Calculated properties

Zn4MnS5 (space group P3m1) / HSE06 / calculated smallest direct gap: 3.08 eV
CdSb2S3Br2 (space group C2/m) / HSE06 / calculated smallest direct gap: 2.20 eV / calculated electronic band gap E_g with SOC included: 2.10 eV / calculated lowest direct bandgap including spin-orbit interaction: 2.15 eV
KAgUSe3 (space group Cmcm) / HSE06 / calculated smallest direct gap: 2.04 eV
WP4O12 (space group C2/c) / HSE06 / calculated smallest direct gap: 2.09 eV
Cs2Ce(BO3)2 (space group R-3m) / HSE06 / calculated smallest direct gap: 3.08 eV / calculated electronic band gap E_g with SOC included: 3.00 eV
vacancy-ordered double perovskite Cs2PtCl6 / GW (G0W0@r²SCAN) / calculated smallest direct gap: 4.48 eV / Z factor at the valence band edge: 0.78 / CBM quasiparticle weight Z: 0.80 / calculated electronic band gap E_g with SOC included: 4.32 eV / calculated lowest direct bandgap including spin-orbit interaction: 4.32 eV; vs expt.: optical gap 2.16 eV (powder)
Cs2MnGeBr6 (space group Fm-3m) / HSE06 / calculated smallest direct gap: 2.86 eV
C15H13FO3S (space group P-1) / HSE06 / calculated smallest direct gap: 4.50 eV / calculated electronic band gap E_g with SOC included: 4.45 eV